Simulation summary

Formula & Symmetry & System & Theory & Remark & V/N [Å^3/atom] & expt. \\
\hline
In2N8Sc5Y & R3m & - & DFT-PBE & - & 12.3 & - \\
W2MoSi6 & C2/m & +1% biaxial strain in the (001) plane & MACE-MPA-0 (machine-learned potential) & - & 13.7 & - \\
L12 Pt3Ag & Pm-3m & +1% biaxial strain in the (110) plane & DFT (LDA) & - & 15.2 & unstrained Pt3Ag (Pm-3m): volume 14.83 Å³/atom (diffraction) \\
L10 FeNi & P4/mmm & under 1.5 GPa & EAM (force field) & - & 10.3 & FeNi (P4/mmm) at ambient pressure: volume 11.49 Å³/atom (diffraction) \\
delta-tungsten mononitride & - & under uniaxial strain of +2.4% in the [1-100] direction & DFT-PBEsol & - & 10.3 & unstrained WN (P-6m2): volume 10.23 Å³/atom (diffraction) \\
gallium antimonide (GaSb) & - & +2% (001) biaxial strain & LAK & - & 31.4 & - \\
COPbV & P3m1 & - & rev-vdW-DF2 & - & 15.8 & - \\
ordered In0.5Al0.5N & P4/mmm & - & DFT-r2SCAN & - & 10.7 & - \\
Hf2InKSe6 & Amm2 & under 4 GPa & DFT-PBEsol & - & 26.0 & - \\
pyrochlore silver antimonate & - & - & DFT-PBEsol & - & 13.6 & volume 13.44 Å³/atom (298 K, diffraction) \\
KLiH2Se2 & P-4m2 & - & MACE-MPA-0 (machine-learned potential) & - & 24.4 & - \\
GeNi3PtSi3 & Pm & under uniaxial strain of +1.5% in the [001] direction & DFT-r2SCAN & - & 13.2 & - \\
InAlO3 & R3c & +0.5% biaxial strain in the (0001) plane & SevenNet-l3i5 (machine-learned potential) & - & 10.6 & - \\
Ba2O6TeZn & Fm-3m & -1% (001) biaxial strain & DFT-PBE & - & 14.5 & - \\
Mn2PdRh & P4/mmm & - & DFT-PBE & not the ground state & 14.7 & - \\
Al2NiRu & P4/mmm & under uniaxial strain of +1.2% in the [001] direction & DFT-PBE & - & 13.0 & - \\
N2VW & P4/mmm & - & MACE-MPA-0 (machine-learned potential) & - & 9.3 & - \\
BaGe3O9Sn & P-6c2 & +3.6% (10-10) biaxial strain & rigid-ion Morse (force field) & - & 16.8 & unstrained BaGe3O9Sn (P-6c2): volume 15.04 Å³/atom (diffraction) \\
CrNaO3Rb & Cmcm & - & PBE+U & - & 15.1 & - \\
In4GaSb5 & Cm & +1.2% biaxial strain in the (001) plane & SevenNet-l3i5 (machine-learned potential) & - & 35.6 & - \\
Hf2O9Pb3Zr & Amm2 & - & DFT-PBE & - & 14.7 & - \\
La2CH2 & I-4m2 & under 8 GPa & LAK & - & 21.7 & - \\
La2PtPdBi2 & R3m & - & DFT-PBE & - & 28.5 & - \\
BaCO3 & R32 & - & MACE-MPA-0 (machine-learned potential) & - & 17.6 & BaCO3 (Pnma): volume 15.19 Å³/atom (diffraction) \\
indium bismuthide (InBi) & Pm-3m & - & MACE-MPA-0 (machine-learned potential) & - & 29.4 & InBi (P4/nmm): volume 29.88 Å³/atom (diffraction) \\
YScInN3 & Imm2 & - & DFT-r2SCAN & - & 13.0 & - \\
CSi4Sn3 & Pm & under uniaxial strain of +1.6% in the [100] direction & DFT-r2SCAN & - & 22.1 & - \\
14H-SiC & P3m1 & - & PET-OMat-S (machine-learned potential) & - & 10.5 & volume 10.35 Å³/atom (diffraction) \\
HfSi2O6 & C222 & - & DFT-PBE & - & 17.1 & - \\
magnesium metastannate (MgSnO3) & R32 & under uniaxial strain of +1.2% in the [11-20] direction & rigid-ion Morse (force field) & - & 11.4 & - \\
La2NiScO6 & P4/mmm & - & DFT-PBEsol & - & 11.9 & - \\
ordered Hf0.6Zr0.4S0.6Se1.4 & P3m1 & -1.5% (0001) biaxial strain & rVV10 & - & 24.4 & - \\